Calculated properties

At the revTPSS level, Cl substituting for S (site 5 of 5) in Mg2Cd5S5Se2 [Cm] (10% Cl) shows a calculated widest gap near the Fermi level of 1.249 eV and a calculated gap between filled and empty levels of 0.000 eV.
At the r2SCAN+D3(BJ) level, a neutral Se-on-S antisite (site 2 of 7) in HfSn3S7Se [Cm] (24-atom cell) shows a mean outward shift of the defect site's first shell of neighbours of 0.021 Å and a largest shift of a host atom of 0.103 Å.
According to HISS, the Cu2Ni3Sn2 (010) surface [Cm, monoclinic] (5.8 Å thick film) has a density of states within about 0.2 eV of the Fermi level of 0.256 states/eV per atom.
According to DFT-r2SCAN, neutral hydrogen at an interstitial site (H(i)) in CaCoOS [Cmc21, orthorhombic] (supercell of 32 atoms) has a largest shift of a host atom of 0.479 Å.
At the GAM level, Ti3Co3NiPtAl2 [Cm, monoclinic] (remark: doubtful: it includes the strain energy of another functional's geometry) shows an energy of mixing from Ti3Co3Pt2Al2 and Ti3Co3Ni2Al2 in the C2/m structure of -0.148 meV/atom.
According to rev-vdW-DF2, a 2D sheet of BiSb3Te6 [Pm, monoclinic] (1-layer) has a calculated smallest direct gap of 0.950 eV. When bulk BiSb3Te6 (alloy, R-3m) is measured, the band gap is 0.17 eV (FTIR absorption edge).
According to MS0, the Ti4MoIr5 (110) surface [P4/mmm, tetragonal] (8.1 Å thick film) (remark: doubtful: it includes the strain energy of another functional's geometry) has a surface energy of 2.72 J/m2.
According to DFT-r2SCAN, a copper substitutional on palladium (Cu(Pd)) (site 3 of 5) in MnPd14Au [P4/mmm, tetragonal] (1 of 28 replaced) has a density of states within about 0.4 eV of the Fermi level of 1.156 states/eV per atom, a spin polarisation near the Fermi level of -21.25 % and a largest spin moment on one atom of 4.326 μB.
According to DFT-HSE06, a neutral nitrogen self-interstitial (N(i)) in CrTi2NbN4 [R3m, rhombohedral] (supercell of 32 atoms) (remark: doubtful) has a net spin moment of the cell of 9.735 μB.
At the DFT-r2SCAN level, a neutral indium self-interstitial (In(i)) in Hf6PtIn2 [P-62m, hexagonal] (supercell of 27 atoms) shows a density of states within about 0.4 eV of the Fermi level of 0.752 states/eV per atom.
At the DFT-PBEsol level, CoAg [P3m1, trigonal] shows a density of states within about 0.2 eV of the Fermi level of 0.579 states/eV per atom, a mean Fermi velocity of 4.734 10⁵ m/s, a spin polarisation near the Fermi level of -47.56 % and a largest spin moment on one atom of 1.776 μB.
At the DFT-r2SCAN level, a neutral platinum-on-iron antisite defect (Pt(Fe)) (next to 8 Co) in Fe5Co7Pt2 [C2/m, monoclinic] (supercell of 28 atoms) shows a density of states within about 0.4 eV of the Fermi level of 0.631 states/eV per atom, a spin polarisation near the Fermi level of -58.91 %, a net spin moment of the cell of 54.75 μB and a largest spin moment on one atom of 3.111 μB.
At the DFT-PBEsol level, BaSrGe3 [Cmcm, orthorhombic] shows a formation energy of -0.59 eV/atom.
At the HISS+SOC level, the (100) surface of Pb2HgS3 [C2/m] (12.0 Å film) shows a calculated smallest direct gap of 1.890 eV.
According to SevenNet-0 (machine-learned potential), a beryllium substitutional on iron (Be(Fe)) (next to 4 Al and 4 Fe) in D03 triiron aluminide (1 of 24 replaced) has a substitution energy of 0.34 eV.
According to HSE12, the Cs5AuAs2 (11-20) surface [R-3m, rhombohedral] (15.3 Å thick film) has a calculated smallest direct gap of 0.736 eV.
At the DFT-PBEsol level, a silver substitutional on magnesium (Ag(Mg)) in Mg2Sc2Au3Zn [P-4m2, tetragonal] (1 of 8 replaced) shows a density of states within about 0.4 eV of the Fermi level of 0.501 states/eV per atom.
At the DFT-r2SCAN level, a neutral fluorine vacancy defect (Vac(F)) in CsAgZrF6 [P312, trigonal] (relative to the pure elements, supercell of 54 atoms) shows a formation energy of 5.48 eV.
According to LDA+SOC, Hf2TiS3Se3 [R3, rhombohedral] has a calculated band gap of 0.00 eV.
At the MS-B86bl level, a neutral lanthanum vacancy defect (Vac(La)) in LaYOs4 [F-43m, cubic] (relative to the pure elements, supercell of 48 atoms) (remark: doubtful: it includes the strain energy of another functional's geometry) shows a formation energy of 3.70 eV.
At the BEEF-vdW level, a neutral germanium-on-cobalt antisite defect (Ge(Co)) in Co2GaGe [Fm-3m, cubic] (supercell of 32 atoms) shows a density of states within about 0.4 eV of the Fermi level of 0.530 states/eV per atom, a spin polarisation near the Fermi level of -9.67 %, a net spin moment of the cell of 9.219 μB and a largest spin moment on one atom of 0.699 μB.
According to DFT-PBEsol, In6PAs2Sb3 [P1, triclinic] has a calculated gap between filled and empty levels of 0.000 eV.
At the DFT-r2SCAN level, disilicon carbide [Cm, monoclinic] shows a lattice constant a of 14.69 Å, a lattice constant b of 3.269 Å, a lattice constant c of 7.294 Å and a β of the conventional cell of 109.3 °.
At the DFT-PBEsol level, a lithium substitutional on zinc (Li(Zn)) (next to 2 Au, 6 Mg and 2 Zn) in Mg3Au2Zn4 [C2/m, monoclinic] (1 of 16 replaced) shows a substitution energy of -0.22 eV.